Simulation summary

wurtzite-kesterite Cu$_2$ZnSiS$_4$, +1.5% biaxial strain in the (001) plane
functional: r2SCAN+D4
volume: 18.0 Å3/atom
experiment: unstrained Cu2ZnSiS4 (Pmn21): volume 18.26 Å³/atom (296 K, diffraction)

n = 3 Ruddlesden–Popper Sr$_4$Ti$_3$O$_{10}$
functional: r2SCAN
average high-frequency dielectric constant: 5.095
orientationally averaged refractive index in the long-wavelength limit: 2.257
extraordinary minus ordinary refractive index: -0.039
experiment: electronic permittivity 4.7 (powder, infrared reflectivity fit)

TiNbGe (Pmmn), on the lattice of TiMoGe
functional: BEEF-vdW
average DOS within approximately ±0.2 eV of the Fermi level: 0.740 states/eV per atom

TaNbAs$_2$ (Pc)
functional: LDA
calculated bandgap: 0.00 eV

MgPb$_2$SnTe$_4$ (C2/m)
functional: HISS+SOC
calculated bandgap: 0.44 eV

trigonal MgLaAu2Zn2 (P-3m1, trigonal)
functional: PET-OMat-S (machine-learned potential)
polycrystalline shear modulus in the Voigt-Reuss-Hill approximation: 24.82 GPa
E$_{VRH}$: 66.87 GPa
stiffness matrix element C11: 127.2 GPa
stiffness matrix element C12: 72.76 GPa
stiffness matrix element C13: 48.61 GPa
stiffness matrix element C33: 86.23 GPa

hcp Fe (P6$_3$/mmc), +1.5% biaxial strain in the (11-20) plane, other dimensions held
functional: EAM (force field)
lowest zone-center optical phonon frequency (negative if imaginary): 91.52 cm^-1

MgPbC$_4$N$_4$S$_4$ (I-4)
functional: r2SCAN+rVV10+SOC
ΔH$_f$: -0.16 eV per atom

ZrSi$_2$C$_3$ (Imm2), -3.6% biaxial strain in the (100) plane
functional: PBEsol
calculated bandgap: 0.00 eV

CaCdSi (P4/nmm)
functional: HSE06
volume: 23.4 Å3/atom

K$_2$Au$_2$Se$_3$S (Amm2)
functional: PBEsol
directionally averaged hole effective mass (harmonic mean): 1.620 m₀
polycrystalline shear modulus in the Voigt-Reuss-Hill approximation: 11.54 GPa
E$_{VRH}$: 29.89 GPa
polycrystalline Poisson's ratio ν (Hill average): 0.295
polycrystalline longitudinal sound velocity: 2.608 km s⁻¹

Zr$_2$TiRh (P4/mmm)
functional: PBEsol
compression modulus: 136 GPa

FrRb2Ag3Sb2 (R-3m)
functional: PET-MAD-S 1.6 (machine-learned potential)
remark: without LO-TO splitting
ω$_{max}$(Γ): 194 cm^-1

Al2BP3 (P3m1)
functional: rSCAN
volume: 17.6 Å3/atom

Ca$_2$Cu$_3$Si (R-3m)
functional: PBEsol
calculated bandgap: 0.00 eV

MgCd2Te3 (Cmc21), -2.25% uniaxial strain along [001], other dimensions held
functional: r2SCAN
static relative permittivity: 9.0

MgZrRu$_4$ (F-43m)
functional: LDA
volume: 15.3 Å3/atom

ilmenite-type MgTiO$_3$, +3% biaxial strain in the (11-20) plane, other dimensions held
functional: HSE06
calculated minimum vertical band gap: 5.136 eV
experiment: unstrained MgTiO3 (R-3): band gap 3.7 eV (298 K)

CsKTl2O2 (Cm)
functional: PBEsol
polycrystalline shear modulus in the Voigt-Reuss-Hill approximation: 11.43 GPa
E$_{VRH}$: 28.73 GPa
polycrystalline Poisson's ratio ν (Hill average): 0.257
polycrystalline longitudinal sound velocity: 2.304 km s⁻¹
aggregate shear-wave velocity V$_S$: 1.318 km s⁻¹

6H-ZnS, at 1.5 GPa
functional: r2SCANh
calculated minimum vertical band gap: 3.515 eV
experiment: ZnS (6H, P63mc) at ambient pressure: band gap 3.84 eV

Cu$_2$SO (Fmmm)
functional: r2SCAN
average DOS within approximately ±0.4 eV of the Fermi level: 0.468 states/eV per atom

L12 Ag$_3$In
functional: r2SCAN+SOC
volume: 18.4 Å3/atom
experiment: volume 17.79 Å³/atom (diffraction)

TiCrNiAl (F-43m)
functional: PBEsol
ΔH$_f$: -0.21 eV per atom

YCuOS (P4/nmm)
functional: PET-OMat-S (machine-learned potential)
lowest zone-center optical phonon frequency (negative if imaginary): 54.27 cm^-1

CdHg6Se5Te2 (R3m)
functional: SevenNet-l3i5 (machine-learned potential)
ΔH$_f$: -0.24 eV per atom

SrGa$_2$Bi (P4/mmm)
functional: PET-MAD-S 1.6 (machine-learned potential)
volume: 26.4 Å3/atom

BaWF$_6$ (Fm-3m)
functional: PET-MAD-S 1.6 (machine-learned potential)
compression modulus: 49 GPa

AgAlS2 (P3m1), -1.6% biaxial strain in the (11-20) plane
functional: HSE12
calculated minimum vertical band gap: 3.490 eV
experiment: unstrained AgAlS2 (I-42d): band gap 3.13 eV (single crystal, room-temperature gap)

LaAuZn$_2$Ga (Imm2)
functional: PBEsol
lowest zone-center optical phonon frequency (negative if imaginary): 25.88 cm^-1

Cd$_2$Hg$_2$ZnS$_5$ (R3m), +0.75% biaxial strain in the (0001) plane
functional: PET-OMAD-S (machine-learned potential)
volume: 24.0 Å3/atom

Pt$_3$Si (I4/mcm)
functional: LDA
average DOS within approximately ±0.4 eV of the Fermi level: 0.371 states/eV per atom

Sr$_2$Fe$_2$OSe$_2$F$_2$ (I4/mmm)
functional: OFR2
average DOS within approximately ±0.2 eV of the Fermi level: 0.413 states/eV per atom
spin polarization around the Fermi energy: -22.96 %
largest local spin magnetic moment μ$_{spin}$: 3.397 Bohr magnetons